First-principles data

DFT (r2SCAN) run on PtO (platinum oxide) [Pnma, No. 62] finished: volume per atom = 12.1 Å³ per atom; vs measured: PtO (P42/mmc): volume = 12.34 Å³/atom (diffraction)
DFT (r2SCAN) run on Nb11Tc7O52 (niobium technetium oxide) [P1, No. 1] finished: net magnetization = 0.00 μ_B/atom
r2SCAN+U run on Na4Cu2Co2O5 [P42/mnm] finished: maximum local magnetic moment = 2.35 Bohr magnetons, saturation magnetisation μ_0M_s = 0.00 T, energy of the lowest non-ferromagnetic order relative to the ferromagnetic state = -46 meV per magnetic atom
r2SCAN+U run on Ca2Cu3Mn3Ti2Tc6O24 [P2, No. 3] finished: computed band gap = 0.17 eV
DFT (r2SCAN) run on (201)-oriented FeSi-type PtGa surface finished: surface formation energy = 1.34 J m⁻²
DFT (r2SCAN) run on Ba2RuNbO6 [I41/amd] finished: K_0 = 177 GPa
DFT (r2SCAN) run on TlIn3S5 (thallium indium sulfide) [P2_1/m, No. 11] finished: volume per atom = 24.6 Å³ per atom; vs measured: TlIn3S5 (C2/m): volume = 23.56 Å³/atom (diffraction)
DFT (r2SCAN) run on LaMg2H7 (lanthanum magnesium hydride) [P4_12_12, No. 92] finished: H2 removal energy averaged over the entire H2 content = 1.11 eV per molecule, total mass fraction releasable as H2 = 3.63 %
r2SCAN+rVV10 run on GaSiAsO5 [C2/c, No. 15] finished: volume per atom = 13.1 Å³ per atom
PBEsol+DMFT at 600 K with a fixed double counting run on Pd-Cu-Cd compound Pd6CuCd5 [Immm, No. 71] finished: DMFT magnetic-ion character of the band-edge states (lesser of the two edge values, 0 if there is no gap or a broad band defines it) = 0.00 %
DFT (r2SCAN) run on Mn-Ag-Au compound MnAg2Au2 [C2/m, No. 12] finished: ρ = 13.01 g/cm³, formation energy ΔE_cp relative to the most competing phases = 44 meV per atom, cohesive energy of the solid = 3.31 eV atom⁻¹, N(E_F) = 0.30 per eV per atom
r2SCAN+rVV10 run on Hg4SiO4 [I41/a] finished: computed band gap = 1.78 eV
r2SCAN+rVV10 run on Ta2O5(CO2) [P-1, No. 2] finished: ρ = 5.69 g/cm³, formation energy ΔE_cp relative to the most competing phases = 39 meV per atom, cohesive energy of the solid = 7.00 eV atom⁻¹
hybrid DFT (HSE06) run on NaPbSmO4 (sodium lead samarium oxide) [P4_122, No. 91] finished: E_f = -1.93 eV atom⁻¹
DFT (r2SCAN) run on Heusler TiMnCo2 [Fm-3m] finished: K_0 = 168 GPa
DFT (r2SCAN) run on FeScGaAlN4 [I4/mmm, No. 139] finished: ρ = 5.40 g/cm³, formation energy ΔE_cp relative to the most competing phases = 330 meV per atom, cohesive energy of the solid = 5.11 eV atom⁻¹
r2SCAN+rVV10 run on Te2S5 [P3_121, No. 152] finished: E_f = 0.05 eV atom⁻¹
DFT (r2SCAN) run on Sr6Ge (strontium germanide) [P-62m, No. 189] finished: volume per atom = 47.0 Å³ per atom
DFT (r2SCAN) run on C14 Laves phase TaFe2 finished: E_f = -0.08 eV atom⁻¹; vs measured: formation enthalpy = -0.2 eV/atom
r2SCAN+U+rVV10 run on Ti2SnO4 (titanium tin oxide) [P2_1/c, No. 14] finished: ρ = 5.54 g/cm³, formation energy ΔE_cp relative to the most competing phases = 284 meV per atom
r2SCAN+DMFT at 600 K with a fixed double counting, paramagnetic run on LiNbFe2P2 (lithium niobium iron phosphide) [P4/nmm, No. 129], double counting: fixed, bands: r2scan, kelvin: 600 finished: gap in the paramagnetic DMFT spectral function = 0.0 eV, maximum single-axis long-lived local moment of the paramagnetic phase from DMFT = 1.08 Bohr magnetons, maximum instantaneous local moment along a single axis (DMFT) = 1.96 Bohr magnetons
r2SCAN+rVV10 run on Fe2ScSbS5 [P-1, No. 2] finished: volume per atom = 22.0 Å³ per atom
r2SCAN+rVV10 run on CaSc2SiSe6 [P-1, No. 2] finished: ρ = 3.98 g/cm³, cohesive energy of the solid = 4.77 eV atom⁻¹
r2SCAN+rVV10 run on MnAl2Te4 (manganese aluminum telluride) [P-3m1, No. 164] finished: net magnetic moment per magnetic atom with unconstrained spin directions = 0.00 Bohr magnetons
r2SCAN+U run on MnFeV2O6 (manganese iron vanadium oxide) [P1, No. 1] finished: volume per atom = 10.5 Å³ per atom
r2SCAN+rVV10 run on Ba2Sb2Te5 [Pnnm] finished: ρ = 5.82 g/cm³, formation energy ΔE_cp relative to the most competing phases = 7 meV per atom, cohesive energy of the solid = 3.52 eV atom⁻¹
DFT (r2SCAN) run on SrCu3SbO5 [P1, No. 1] finished: E_f = -1.46 eV atom⁻¹
DFT (r2SCAN) run on MnTh2N3 (manganese thorium nitride) [Immm, No. 71] finished: ρ = 10.76 g/cm³, cohesive energy of the solid = 6.48 eV atom⁻¹, N(E_F) = 0.25 per eV per atom; vs measured: density = 10.796 g/cm³ (U2CrN3 type, X-ray density, X-ray diffraction)
r2SCAN+rVV10 run on SiAs2Se7 [P1, No. 1] finished: volume per atom = 29.0 Å³ per atom
DFT (r2SCAN) run on La2AlWN5 [P212121] finished: E_f = -1.33 eV atom⁻¹
DFT (r2SCAN) run on Mn2Ni2H [Cmce], (010) surface finished: surface formation energy = 1.45 J m⁻²
DFT (r2SCAN) run on LiSc2O3 (lithium scandium oxide) [Cmcm, No. 63] finished: volume per atom = 10.2 Å³ per atom